DFT results

Task: estimate the PET-OMAD-S (machine-learned potential) result for S4SnTi (space group I-4) (+3% uniaxial strain along [001]).
Answer: strain energy Es 1.143 meV per atom and uniaxial stress (tension positive) 0.524 GPa

Q: What does PBE+D3(BJ) give for NbPtSe4 (space group P2/m) (at 8 GPa)?
A: The average volume per atom is 18.8 Å³/atom.

Q: What does r2SCAN give for ordered In0.4Ga0.4Al0.2P (space group C2) (C2 order)?
A: The ρ is 4.084 g/cm3, the mean NN distance is 2.412 Å, the lattice constant a is 5.625 Å, the cell parameter along the b axis is 28.33 Å, the lattice parameter c is 5.623 Å and the lattice parameter β (conventional cell) is 90.04 °.

Task: estimate the PBE result for chalcopyrite MgP2Si.
Answer: lattice constant a 5.746 Å, lattice parameter c 10.25 Å, ρ 2.244 g/cm3, mean NN distance 2.338 Å, shortest center-to-vertex distance in the Si coordination polyhedron 2.265 Å and maximum distance from Si to its first-shell neighbors 2.265 Å
In experiments on it, a = 5.718 Å (chalcopyrite, 298 K) and the density is 2.29 g/cm³ (chalcopyrite, from lattice constants).

Task: estimate the PBE result for BeCdP4Si2 (space group I-4) (at 4 GPa) (remark: without LO-TO splitting).
Answer: highest optical phonon frequency at Γ 544 1/cm

Q: What does PET-MAD-S 1.6 (machine-learned potential) give for Al4C2Si (space group R3m) (remark: doubtful: it relaxed to a cell whose proportions differ from the given one's by over 8%)?
A: The bulk elastic modulus is 104 GPa.

Task: estimate the HSEsol result for Sc2InGaO6 (space group R3) (-2.25% biaxial strain in the (0001) plane).
Answer: computed E_gap 5.60 eV

Task: estimate the PBEsol result for a two-dimensional crystal of HfS2SnTe2 (+3% uniaxial strain in its plane, at right angles to a shortest lattice vector).
Answer: density of states N(E) averaged over approximately EF ± 0.2 eV 0.259 states/eV per atom and 2D uniaxial stress σ (positive in tension) 1.217 N/m

Task: estimate the PBE result for GeIr3LaSi (space group P6_3/mmc).
Answer: density of states N(E) averaged over approximately EF ± 0.4 eV 0.301 states/eV per atom and total energy with respect to the P6/mmm-ordered phase 19.49 meV per atom

Task: estimate the r2SCAN result for CoFe3Mn3 (space group Cm) (remark: doubtful).
Answer: density of states N(E) averaged over approximately EF ± 0.2 eV 1.464 states/eV per atom

Task: estimate the PBEsol result for BaClF (space group P4/nmm) (+2.25% biaxial strain in the (001) plane).
Answer: electron band mass 0.55 mₑ

Q: What does PBE give for a two-dimensional crystal of Te2W?
A: The EA is 3.62 eV.

Q: What does PBE give for AsNb3P2 (space group Imm2) (+1% uniaxial strain along [100])?
A: The average volume per atom is 16.6 Å³/atom.

Q: What does PBE give for Ni?
A: The bulk elastic modulus is 200 GPa.
In experiments on Ni (Fm-3m), the bulk modulus is 186 GPa (300 K).

Task: estimate the PBEsol result for As6Nb5 (space group P6_3/mcm).
Answer: density of states N(E) averaged over approximately EF ± 0.4 eV 0.533 states/eV per atom

Q: What does PBEsol give for B4Mn3W3 (space group Amm2) (+3% uniaxial strain along [001])?
A: The lattice constant a is 3.106 Å, the cell parameter along the b axis is 8.006 Å, the lattice parameter c is 8.152 Å, the ρ is 12.45 g/cm3, the mean NN distance is 2.109 Å and the shortest center-to-vertex distance in the W coordination polyhedron is 2.291 Å.

Q: What does PBEsol give for 3C-CSi (space group F-43m)?
A: The average volume per atom is 10.4 Å³/atom.
When it is measured, the volume is 10.35 Å³/atom (diffraction).

Q: What does r2SCAN give for O6PbRu2Zr (space group P4/mmm)?
A: The magnetic moment per atom is 0.20 μB per atom.

Task: estimate the LDA result for BrF5Li6 (space group P2/m) (at 6 GPa).
Answer: electron band mass 0.80 mₑ

Task: estimate the PBEsol result for CdHgO2 (space group P3m1).
Answer: average volume per atom 16.9 Å³/atom
Experimentally, CdHgO2 (C2/m) has a volume of 15.04 Å³/atom (diffraction).

Task: estimate the MACE-MPA-0 (machine-learned potential) result for Y2MgSnO6 (space group P4/mmm).
Answer: formation energy from the elements -2.58 eV atom⁻¹

Q: What does PBEsol give for AgI2Tl (space group I4/mcm) (+0.5% biaxial strain in the (001) plane) (remark: doubtful)?
A: The orientationally averaged electronic relative permittivity εr,∞ is 7.213 and the n∞ (orientational average) is 2.686.

Q: What does SCAN give for ordered In0.2Al0.8P (space group R3m)?
A: The formation energy from the elements is -0.65 eV atom⁻¹.

Q: What does HSE03 give for a two-dimensional crystal of InSbSeTe2 (on the lattice of BiSbSeTe2)?
A: The computed direct gap Eg,dir is 1.026 eV.

Task: estimate the PBE result for BiO6Pb2Ta (space group Pmm2).
Answer: computed E_gap 1.30 eV

Q: What does PBEsol give for AgTe2Y (space group P-42_1m) (+2% uniaxial strain along [110], other dimensions held) (remark: without LO-TO splitting)?
A: The highest optical phonon frequency at Γ is 177 1/cm.

Q: What does SevenNet-0 (machine-learned potential) give for Ba2BiS6Sb (space group C2/m) (+1.5% uniaxial strain along [100])?
A: The average volume per atom is 27.7 Å³/atom.

Q: What does WC give for CdGeLa2 (space group Amm2) (on the lattice of La2CdSi)?
A: The density of states N(E) averaged over approximately EF ± 0.2 eV is 1.079 states/eV per atom and the mean Fermi speed is 2.050 10⁵ m/s.

Task: estimate the rev-vdW-DF2 result for MoS4Ti (space group P-6m2) (-1% uniaxial strain along [1-100]).
Answer: average lateral strain 0.216 %

Q: What does PBEsol give for CoNi3Si4 (space group Pm)?
A: The average volume per atom is 11.7 Å³/atom.

Task: estimate the PBEsol result for O6SnSr2Zr (space group Amm2) (at 8 GPa).
Answer: computed E_gap 2.86 eV

Task: estimate the Stillinger-Weber (force field) result for ordered Cd0.5Zn0.5S0.75Se0.25 (space group P3m1) (+3.6% uniaxial strain along [1-100]).
Answer: strain energy Es 8.876 meV per atom and uniaxial stress (tension positive) 3.520 GPa